{"compound": "Ca₄NSbBr₂", "space_group": "I4̄m2, No. 119", "system": "at a pressure of 4 GPa", "method": "PBEsol", "lattice constant a [Å]": 5.662, "lattice constant c [Å]": 11.89, "density [g/cm³]": 3.970, "mean distance to the nearest neighbour [Å]": 2.635, "shortest distance from Br to its first shell of neighbours [Å]": 2.831, "longest distance from Br to its first shell of neighbours [Å]": 3.005}
{"compound": "GeSiO4", "space_group": "P2/c", "method": "PBE", "lattice constant a [Å]": 4.252, "lattice constant b [Å]": 5.248, "lattice constant c [Å]": 4.673, "density [g/cm³]": 5.247, "mean distance to the nearest neighbour [Å]": 1.802, "β of the conventional cell [°]": 91.42}
{"compound": "mercury zinc selenide HgZn₅Se₆", "space_group": "Pm, No. 6", "method": "r2SCAN", "lattice constant a [Å]": 7.047, "lattice constant b [Å]": 4.058, "lattice constant c [Å]": 9.975, "density [g/cm³]": 5.828, "mean distance to the nearest neighbour [Å]": 2.465, "β of the conventional cell [°]": 90.12}
{"compound": "Ag3BO3", "space_group": "R32", "system": "+1.2% uniaxial strain along [0001]", "expt.": "unstrained Ag3BO3 (R32): a = 9.873, c = 3.381 Å (single crystal, X-ray diffraction)", "method": "r2SCAN", "lattice constant a [Å]": 10.05, "lattice constant c [Å]": 3.222, "density [g/cm³]": 6.758, "mean distance to the nearest neighbour [Å]": 1.717, "shortest distance from B to its first shell of neighbours [Å]": 1.375, "longest distance from B to its first shell of neighbours [Å]": 1.375}
{"compound": "half-Heusler TiCoAs", "space_group": "F4̄3m, No. 216", "method": "PBEsol", "lattice constant a [Å]": 5.538, "density [g/cm³]": 7.107, "mean distance to the nearest neighbour [Å]": 2.398, "shortest distance from Ti to its first shell of neighbours [Å]": 2.398, "longest distance from Ti to its first shell of neighbours [Å]": 2.398}
{"compound": "W-Al compound WAl₅", "space_group": "P6₃22, No. 182", "expt.": "WAl5 (P63): density 5.742 g/cm³ (X-ray)", "method": "PBE", "lattice constant a [Å]": 4.909, "lattice constant c [Å]": 8.890, "density [g/cm³]": 5.705, "mean distance to the nearest neighbour [Å]": 2.756}
{"compound": "MgCd2ZnTe4", "space_group": "Cm", "method": "PBE", "lattice constant a [Å]": 15.19, "lattice constant b [Å]": 4.578, "lattice constant c [Å]": 7.955, "density [g/cm³]": 5.027, "mean distance to the nearest neighbour [Å]": 2.762, "β of the conventional cell [°]": 99.93}
{"compound": "Ag-In-Sn compound Ag₂InSn", "space_group": "P3m1, No. 156", "system": "-0.8% biaxial strain parallel to (0001)", "method": "PBEsol", "lattice constant a [Å]": 3.118, "lattice constant c [Å]": 19.76, "density [g/cm³]": 8.971, "mean distance to the nearest neighbour [Å]": 2.942, "shortest distance from Sn to its first shell of neighbours [Å]": 2.986, "longest distance from Sn to its first shell of neighbours [Å]": 3.493}
{"compound": "Au-Ga compound AuGa₃", "space_group": "Fm3̄m, No. 225", "method": "PBE", "lattice constant a [Å]": 6.682, "density [g/cm³]": 9.041, "mean distance to the nearest neighbour [Å]": 2.893}
{"compound": "EuAu3AlGe6", "space_group": "R-3c", "method": "PBE+U", "lattice constant a [Å]": 8.643, "lattice constant c [Å]": 20.94}
{"compound": "RbKGeF₆", "space_group": "P3m1, No. 156", "method": "PBE", "lattice constant a [Å]": 5.864, "density [g/cm³]": 3.502, "mean distance to the nearest neighbour [Å]": 2.084}
{"compound": "β-zinc metaphosphate", "system": "ε_[010] = +1%, uniaxial", "expt.": "ZnP2O6 (Cc): a = 7.635, b = 7.608, c = 16.335 Å (single crystal, 293 K, single-crystal X-ray diffraction, on the paper's own axes); unstrained ZnP2O6 (amorphous): density 2.88 g/cm³ (melt-quenched glass)", "method": "PBEsol", "lattice constant a [Å]": 7.665, "lattice constant b [Å]": 7.741, "lattice constant c [Å]": 16.42, "density [g/cm³]": 3.048, "mean distance to the nearest neighbour [Å]": 1.564, "shortest distance from P to its first shell of neighbours [Å]": 1.488}
{"compound": "Co₄Ge₇Si", "space_group": "C2, No. 5", "system": "ε_[100] = -1.5%, uniaxial", "method": "PBE", "lattice constant a [Å]": 10.68, "lattice constant b [Å]": 5.663, "lattice constant c [Å]": 5.662, "density [g/cm³]": 7.491, "mean distance to the nearest neighbour [Å]": 2.436, "shortest distance from Si to its first shell of neighbours [Å]": 2.408}
{"compound": "chalcopyrite copper indium diselenide", "space_group": "I4̄2d, No. 122", "system": "ε_[110] = +0.8%, uniaxial", "expt.": "unstrained CuInSe2 (chalcopyrite, I-42d): a = 5.782 Å, density 5.77 g/cm³", "method": "PBEsol", "lattice constant a [Å]": 5.788, "lattice constant c [Å]": 11.55, "density [g/cm³]": 5.773, "mean distance to the nearest neighbour [Å]": 2.453, "shortest distance from In to its first shell of neighbours [Å]": 2.620, "longest distance from In to its first shell of neighbours [Å]": 2.622}
{"compound": "Ga₃Al₃N₅P", "space_group": "P3m1, No. 156", "method": "PBE", "lattice constant a [Å]": 3.266, "lattice constant c [Å]": 16.19, "density [g/cm³]": 4.342, "mean distance to the nearest neighbour [Å]": 1.975}
{"compound": "V-Au-Zn compound V₃Au₂Zn", "space_group": "I4̄2d, No. 122", "method": "PBE", "lattice constant a [Å]": 8.164, "lattice constant c [Å]": 12.05}